Computed values

Compound & Symmetry & Method & Volume [Å³/atom] & measured \\
\hline
K2Ce(BO3)2 & R-3m & r2SCAN meta-GGA & 14 & - \\
RbI3 & Cmcm & rev-vdW-DF2 & 46 & - \\
Lu2UO6 & Immm & r2SCAN meta-GGA & 12 & - \\
PbBi2Te2 & P-3m1 & r²SCAN+rVV10 & 35 & - \\
Hf2CN & R-3m & DFT (PBEsol) & 12 & - \\
YbMg(CO3)2 & R-3 & r2SCAN meta-GGA & 11 & - \\
NiGeSe & P2_1/c & r2SCAN meta-GGA & 17 & - \\
SrPtS2 & C2/m & DFT (PBE) & 25 & - \\
K2CuBi & Amm2 & r²SCAN+rVV10 & 33 & - \\
CsRbPo2O5 & Amm2 & r2SCAN meta-GGA & 21 & - \\
ThCr2Si2-type YIr2Si2 & - & r2SCAN meta-GGA & 16 & YIr2Si2 (P4/nmm): volume 16.12 Å³/atom (293 K, diffraction) \\
L21 Pd2ZrIn & - & DFT (PBE) & 18 & - \\
Cu2TeSe & P4mm & DFT (PBEsol) & 20 & - \\
Li4SrN2 & Pmmm & r2SCAN meta-GGA & 14 & - \\
RhOCl & Pmmn & r²SCAN+rVV10 & 16 & - \\
Pb2ZrTiO6 & I4mm & r2SCAN meta-GGA & 14 & - \\